Computed values

According to DFT (PBEsol), monoclinic Ga3Al3NAs5 (Pm) has a formation energy of -0.4 eV per atom.
According to DFT (PBEsol), trigonal ordered Si0.0625Ge0.9375 (P3m1) has a formation energy of 0.0 eV per atom.
According to optB88-vdW, Zr2W3Ti3Si8 (Pmm2) (remark: doubtful: it includes the strain energy of another functional's geometry) has a formation energy of -0.2 eV per atom.
At the vdW-DF-cx level, tetragonal BaPbHf2O6 (P4/mmm) (remark: doubtful: it includes the strain energy of another functional's geometry) shows a formation energy of -3.2 eV per atom.
According to LAK, orthorhombic Pb2Sn2S2TeSe (Pmm2) (remark: doubtful: it includes the strain energy of another functional's geometry) has a formation energy of -0.5 eV per atom.
At the WC level, trigonal InPO4 (P3121) (remark: doubtful: it includes the strain energy of another functional's geometry) shows a formation energy of -1.9 eV per atom.
At the DFT-LDA level, tetragonal WS3 (P4/ncc) (remark: doubtful: it includes the strain energy of another functional's geometry) shows a formation energy of -0.5 eV per atom.
According to DFT (PBEsol), CrRh2O4 (Fd-3m) (remark: doubtful) has a formation energy of -0.8 eV per atom.
According to SCAN, rhombohedral SnSb2Te4 (R-3m) (remark: doubtful: it includes the strain energy of another functional's geometry) has a formation energy of -0.1 eV per atom. When it is measured, the formation enthalpy is -140.4 kJ/mol (298 K, EMF).
At the DFT (PBE) level, scheelite-type PbWO4 (remark: doubtful: it includes the strain energy of another functional's geometry) shows a formation energy of -1.9 eV per atom. In the lab, it shows a formation enthalpy of -1121 kJ/mol, or -1.937 eV/atom (298 K, Kubaschewski's thermochemical tables).
According to DFT (PBEsol), cubic ordered Hf0.75Ti0.25N (Pm-3m) has a formation energy of -2.0 eV per atom.
According to PBE+U, monoclinic Li2VF5 (C2/c) has a formation energy of -3.2 eV per atom.
At the MS2 level, monoclinic CaHfRu4Ge4 (C2/m) (remark: doubtful: it includes the strain energy of another functional's geometry) shows a formation energy of -0.4 eV per atom.
At the r2SCAN meta-GGA level, orthorhombic ordered FeS0.25Te0.75 (Amm2) (remark: doubtful: it includes the strain energy of another functional's geometry) shows a formation energy of -0.1 eV per atom.
According to r2SCAN meta-GGA, W4GeC3 (P-43m) (remark: doubtful: it includes the strain energy of another functional's geometry) has a formation energy of 0.4 eV per atom.
According to PET-OMAD-S (machine-learned potential), Y6SiC2Pb (P4/mmm) has a formation energy of -0.6 eV per atom.
According to DFT (PBEsol), CrTaTe4 (Cmmm) has a formation energy of -0.1 eV per atom.
At the rVV10 level, tetragonal HfO2 shows a formation energy of -3.7 eV per atom. As measured, HfO2 (phase not stated) has a formation enthalpy of -1118 kJ/mol.
According to WC, orthorhombic Ba4BiAs (Cmcm) has a formation energy of -0.9 eV per atom.
At the r²SCAN+rVV10 level, Sn2S2SeTe (P3m1) (remark: doubtful: it includes the strain energy of another functional's geometry) shows a formation energy of -0.4 eV per atom.
According to DFT (PBE), trigonal BaAg2O2 (P-3m1) has a formation energy of -0.9 eV per atom.
According to PET-OMAD-S (machine-learned potential), trigonal In2AlAs3 (P3m1) has a formation energy of -0.3 eV per atom.
According to PW91, trigonal SiC (P3m1) (remark: doubtful: it includes the strain energy of another functional's geometry) has a formation energy of -0.1 eV per atom. In the lab, SiC (β, cubic, F-43m) shows a formation enthalpy of -65.3 kJ/mol (298 K).
According to SevenNet-0 (machine-learned potential), rhombohedral In4LiF5 (R-3m) has a formation energy of -1.7 eV per atom.
According to DFT (PBE), tetragonal Sr2TiTaO6 (I4/m) (remark: doubtful) has a formation energy of -3.1 eV per atom.
At the r²SCAN+rVV10 level, monoclinic ordered Si0.5Ge0.125Sn0.375 (Cm) shows a formation energy of 0.2 eV per atom.
According to DFT (PBE), CoPt2Cu (Pmmm) has a formation energy of -0.1 eV per atom.
At the DFT (PBE) level, orthorhombic Ba3Ti2SnO9 (Pmm2) shows a formation energy of -2.8 eV per atom.
At the DFT (PBEsol) level, monoclinic TiNi3GeSi3 (Pm) shows a formation energy of -0.4 eV per atom.
At the DFT (PBEsol) level, rutile-type SiO2 shows a formation energy of -2.8 eV per atom. In experiments on it, the formation enthalpy is -874.4 kJ/mol (stishovite, 298 K).
According to r2SCAN meta-GGA, cubic La2MnNiO6 (Fm-3m) has a formation energy of -2.9 eV per atom.
At the r2SCAN meta-GGA level, monoclinic V2Ta3C5 (C2/m) shows a formation energy of -0.6 eV per atom.